Computed values

[r²SCAN] monoclinic Fe-Pt compound FePt (space group C2/m), (1 0 0) slab, 8.6 Å film: specific surface energy = 1.86 J m-2
[r²SCAN] orthorhombic iron arsenide (Fe5As4) (space group Imm2): cell volume per atom = 14.7 Å3/atom
[r²SCAN] trigonal LaSnSbO6 (space group P312), (11-20) slab, 8.0 Å film: IP = 7.14 eV
[HSE06] cubic Ca-Au-Ga compound Ca2AuGa (space group Fm-3m), (1 1 0) slab, 10.2 Å film (remark: doubtful): electronic density of states near the Fermi level (within about 0.2 eV) = 0.531 states/eV per atom
[r²SCAN] monoclinic Al6N3P2As (space group Pm): unit-cell edge length a = 6.086 Å, lattice parameter b = 3.482 Å, lattice parameter c = 8.472 Å
[r²SCAN] orthorhombic lanthanum rhodium germanide (LaRhGe2) (space group Cmcm), neutral point defect Vac_La, 32-atom cell: average nearest-neighbor outward relaxation at the defect site = -0.019 Å, maximum change in position of a host atom = 0.095 Å
[HSE12] orthorhombic ordered Sr1.75Ca0.25Sb0.5As0.5 (space group Imma), far pair (remark: doubtful: it includes the strain energy of another functional's geometry): pair association energy (negative favors association) = -0.048 eV
[MS1] hexagonal indium phosphide (InP) (space group P63/mmc): calculated energy gap = 0.00 eV [experimental value: InP (cubic (-43m), F-43m): band gap 1.35 eV]
[GGA-PBEsol] brookite TiO2: cell volume per atom = 10.7 Å3/atom [experimental value: volume 10.72 Å³/atom (diffraction)]
[GGA-PBEsol] AmCl3 (space group P63/m), neutral O interstitial, 24-atom cell, from the pure elements (remark: doubtful): E_f = 2.96 eV
[r²SCAN] Hf2ZrIr9 (space group P4/mmm), Pd substituting for Ir (site 3 of 4), 5.56% Pd: unit-cell edge length a = 3.949 Å, lattice parameter c = 11.84 Å, average distance from the impurity site to the 12 nearest atoms = 2.791 Å, relative variation of the volume per atom = 0.116 %
[HSE06] orthorhombic HfSnS3Se (space group Imm2), point defect P_S (site 1 of 3), 1 in 12 (remark: doubtful): net spin magnetisation per cell = 0.000 μB, largest single-site spin moment (m_max) = 0.001 μB
[HSEsol+SOC] tetragonal Hf-Zr-Bi compound HfZrBi (space group I4mm), (1 0 0) slab, 11.2 Å film (remark: doubtful: it includes the strain energy of another functional's geometry): specific surface energy = 1.75 J m-2
[r²SCAN] orthorhombic Sc-In compound Sc3In5 (space group Cmmm): electronic density of states near the Fermi level (within about 0.4 eV) = 0.571 states/eV per atom
[GGA-PBEsol] rhombohedral La-In-Ga compound La4InGa2 (space group R-3m), (10-11) slab, 4.5 Å film: electronic density of states near the Fermi level (within about 0.2 eV) = 1.392 states/eV per atom
[HSE06] Ba2SrPd (space group Immm), (010) surface, 12.1 Å film (remark: doubtful: it includes the strain energy of another functional's geometry): specific surface energy = 0.35 J m-2